How well do first-principles methods describe K2Na2Eu4Ta2O13 (C2/c)?

### Volume
| source | value | notes |
|---|---|---|
| DFT-r2SCAN | 14.87 Å³/atom | calculated |
| lab | 14.89 Å³/atom | 294 K, diffraction |